Calculated properties

| Crystal | Symmetry | System | Theory | Remark | Result | lab value |
|---|---|---|---|---|---|---|
| Pd2Zn3 | P4/mmm | - | PET-OMat-S (machine-learned potential) | without LO-TO splitting | top zone-centre optical mode 195 cm^-1 | - |
| WFeB8 | C2/m | - | PET-OMat-S (machine-learned potential) | - | V/N 8.0 Å3/atom | - |
| SiO2 | I4/mmm | under 6 GPa pressure | PBE+D3 | doubtful | harmonic average of the effective mass of holes over crystal directions 1.831 m_0 | - |
| Sr2ScNbO6 | P4/mmm | - | PBE | - | elastic tensor component C33 273.8 GPa; elastic tensor component C44 64.30 GPa; ν (Hill average) 0.260; isotropic aggregate V_P 7.237 km s⁻¹; S-wave velocity of the polycrystalline material 4.122 km s⁻¹; Debye temperature Θ_D from the average sound velocity 571.1 K | - |
| In3Ga2AlP6 | Cm | +1% uniaxial strain along [100] | GFN1-xTB (tight binding) | - | V/N 24.1 Å3/atom | - |
| HfAg5Sn2 | Pmm2 | +2% (100) biaxial strain, out-of-plane dimension fixed | PET-OMat-S (machine-learned potential) | - | strain energy per atom 8.626 meV/atom; average of the two in-plane principal stresses (tension taken as positive) 3.309 GPa | - |
| Cs2Ge2Cl3Br3 | Cm | - | LDA | - | softest optical mode frequency at q = 0 (negative if unstable) 35.68 cm^-1 | - |
| Ga2Al3N5 | R3m | - | PBEsol | - | theoretical direct band gap 2.826 eV | Al0.6Ga0.4N (alloy, wurtzite, P63mc): band gap 4.72 eV (film, 295 K, optical transmission) |
| FeGa3 | P42/mnm | - | LDA | doubtful: it includes the strain energy of another functional's geometry | enthalpy of formation -0.32 eV/atom | formation enthalpy -99.2 kJ/mol (powder, 298 K, direct synthesis calorimetry) |
| Mo3ReS8 | P-6m2 | - | optB88-vdW | - | V/N 18.4 Å3/atom | - |
| GaAl2N3 | P3m1 | - | LAK | - | V/N 10.9 Å3/atom | - |
| Ti5Nb2C3N4 | R3m | at 4 GPa | PBE | - | electronic density of states near the Fermi level (within about 0.4 eV) 0.343 states/eV per atom | - |